Calculated properties

With DFT (PBE), we obtain for a (001) slab of CrB-type CaSi (d_slab = 7.8 Å) a work function of 3.4 eV. Calculations on Te substituting for Br in Na4AsBr (space group I4/mmm) (1 in 4) with DFT (PBEsol) (remark: doubtful) yield a net spin moment of the cell of 0.406 μB and a largest spin moment on one atom of 0.059 μB. With DFT (r2SCAN), we obtain for monoclinic Zn2Mg4S3Te3 (space group Cm) a static dielectric constant of 8. Calculations on a niobium dopant on an antimony site in orthorhombic LaSbTe (space group Cmme) (ε_biaxial = +0.8%, strain plane (110) in the ordered-cell basis, doping level 1/8) with DFT (PBE) yield a substitution energy of 3.4 eV. With DFT (PBE), we obtain for GaAl2N3 (space group P3m1) a calculated band gap of 3.1 eV. In experiments on GaAl2N3 (alloy, P63mc), the band gap is 4.87 eV (film, optical transmittance and reflectance). With LDA (VWN), we obtain for a (110) slab of CsCl-type AlPd (d_slab = 4.4 Å) (remark: doubtful: it includes the strain energy of another functional's geometry) a surface energy of 1.6 J/m2. Calculations on trirutile MgSb2O6 with PBE0@PBE yield a calculated smallest direct gap of 3.946 eV. As measured, MgSb2O6 (P42/mnm) has a band gap of 4.05 eV (powder, UV-vis diffuse reflectance). With DFT (r2SCAN), we obtain for CoSn2 (space group I4/mcm) a density of states within about 0.4 eV of the Fermi level of 0.473 states/eV per atom. Calculations on the (11-20) surface of Al2CS (space group P3m1) (3.5 Å film) with HSE06@PBE yield a calculated band gap of 2.7 eV. With DFT (r2SCAN), we obtain for Ta4Nb2N3 (space group C2/m) a density of states within about 0.4 eV of the Fermi level of 0.367 states/eV per atom. Calculations on a sulfur dopant on an iodine site in trigonal K3ClI2 (space group P-3m1) (sublattice concentration 1/8) with PET-OMat-S (machine-learned potential) yield a substitution energy of 2.2 eV. With DFT (PBEsol), we obtain for Mo substituting for W in HfWO4 (space group Cmmm) (1 in 4) (remark: doubtful) a net spin moment of the cell of 0.899 μB. With PET-OMAD-S (machine-learned potential), we obtain for monoclinic ordered TiNb0.5Ta0.5Al4 (space group Cm) a formation energy of -0.4 eV/atom. With DFT (PBEsol), we obtain for the (100) surface of TaZrN (space group P4/nmm) (6.2 Å film) a work function of 3.9 eV. Calculations on monoclinic BiSc2SbSe4Te2 (space group Cm) with PET-OMat-S+D3(BJ) (machine-learned potential) yield a volume of 26 Å³/atom. With BLYP, we obtain for a (11-20) slab of rhombohedral Ti4C3N (space group R-3m) (d_slab = 7.6 Å) a density of states within about 0.2 eV of the Fermi level of 0.338 states/eV per atom. Calculations on a (110) slab of rock-salt ZnO (space group Fm-3m) (d_slab = 7.6 Å) with PET-OMat-S (machine-learned potential) yield a surface energy of 1.4 J/m2. Calculations on a (0001) slab of hexagonal CrSr3N3 (space group P6_3/m) (d_slab = 13.0 Å) with PET-OMat-S (machine-learned potential) yield a surface energy of 0.5 J/m2. With DFT (PBE), we obtain for monoclinic AuPd2Pt12 (space group C2/m) a density of 19.41 g/cm³, a mean distance to the nearest neighbour of 2.797 Å, a lattice constant a of 4.853 Å, a lattice constant b of 8.412 Å, a lattice constant c of 11.64 Å and a β of the conventional cell of 97.99 °. Calculations on a nanosheet of hexagonal InTe (space group P6_3/mmc) (thickness of 3 layers) with DFT-LDA yield a calculated band gap of 0.6 eV. In experiments on InTe (P63/mmc), the band gap is 1.8 eV (film, 2 layers, scanning tunnelling spectroscopy). With DFT (PBE), we obtain for a slab model of the (001) surface of Pt2Mo (approximately 12 Å thick, with Ag on the outermost Pt sites) a density of states within about 0.2 eV of the Fermi level of 0.727 states/eV per atom. Calculations on a (11-20) slab of rhombohedral ordered Ga0.5Al0.5Sb0.25As0.75 (space group R3m) (d_slab = 10.4 Å) with PBE0 yield an ionization energy of 5.6 eV. Calculations on a (100) slab of tetragonal LaSi2NbO8 (space group I-4m2) (d_slab = 10.3 Å) with HSE06@PBE yield a calculated smallest direct gap of 4.453 eV. Calculations on the (11-20) surface of WC-type NbN (space group P-6m2) (5.9 Å film) with DFT (PBE) yield a mean distance to the nearest neighbour of 2.115 Å, a distance between the film's outermost nuclei of 4.224 Å and a shortest distance between two atoms of 2.053 Å. Calculations on a hafnium dopant on a zirconium site in tetragonal ZrSiS (space group P4/nmm) (-2.4% (001) epitaxial strain, dopant fraction 1/8) with PET-OMAD-S (machine-learned potential) yield a substitution energy of 0.2 eV. Calculations on the (11-20) surface of TiNb2MoN4 (space group P-6m2) (4.4 Å film) with DFT (r2SCAN) (remark: doubtful: it includes the strain energy of another functional's geometry) yield a surface energy of 2.6 J/m2. Calculations on cubic ordered ZnSe0.25S0.75 (space group P-43m) with RPBE yield an energy of mixing from ZnS and ZnSe in the F-43m structure of 7.790 meV/atom. Calculations on a sheet of beta-InSe (space group P63/mmc) (1 layer) with MACE-MPA-0+D3(BJ) (machine-learned potential) yield a cleavage energy of 0.3 J/m2. With MACE-MPA-0 (machine-learned potential), we obtain for orthorhombic NbZr3HfN5 (space group Imm2) a bulk modulus of 265 GPa. With DFT (PBE), we obtain for β-Fe2BaS4 a largest spin moment on one atom of 2.559 μB. With DFT (PBEsol), we obtain for orthorhombic WTiSi4 (space group F222) a density of states within about 0.4 eV of the Fermi level of 0.349 states/eV per atom. Calculations on an oxygen dopant on a nitrogen site (next to 3 Cr and 3 W) in trigonal CrMoW2N4 (space group P-3m1) (doped with 25% oxygen) with TPSS (remark: doubtful) yield a density of states within about 0.4 eV of the Fermi level of 0.562 states/eV per atom.